Computed values

Crystal & Symmetry & Case & Functional & Volume [Å³/atom] & measured \\
\hline
CdZnRb$_{2}$As$_{2}$ & No. 115 & - & PET-OMat-S (machine-learned potential) & 29.2 & - \\
Ni$_{3}$Pt$_{4}$CoSi$_{4}$ & No. 6 & +1.5% equibiaxial strain in (001) & SevenNet-0 (machine-learned potential) & 13.1 & - \\
Sr2ZrIrO6 (strontium zirconium iridium oxide) & C2/m & - & HSE06 & 12.9 & - \\
SiGe & P63mc & - & HSE06 & 21.3 & - \\
Cd$_{2}$SSe & No. 123 & - & PBEsol & 20.9 & - \\
Hg2CdSn2S5 & R3m & - & PBEsol & 21.5 & - \\
BaTeF$_{6}$ & No. 5 & - & PET-MAD-S 1.6 (machine-learned potential) & 16.7 & BaTeF6 (Fdd2): volume = 16.11 Å³/atom (diffraction) \\
Nb$_{4}$Ta$_{5}$ & No. 69 & uniaxial strain ∥ [010]: -1.5% & PET-OMAD-S (machine-learned potential) & 17.6 & - \\
MoRh & P4/mmm & -0.8% biaxial strain in the (001) plane & r2SCAN & 14.4 & - \\
PbCoGdSi$_{2}$ & No. 39 & - & PBEsol & 18.5 & - \\
Co$_{3}$Mo & No. 123 & - & vdW-DF2 & 12.8 & Co3Mo (P63/mmc): volume = 11.69 Å³/atom (diffraction) \\
Hg$_{2}$PbSSe$_{2}$ & No. 36 & - & mBEEF & 31.5 & - \\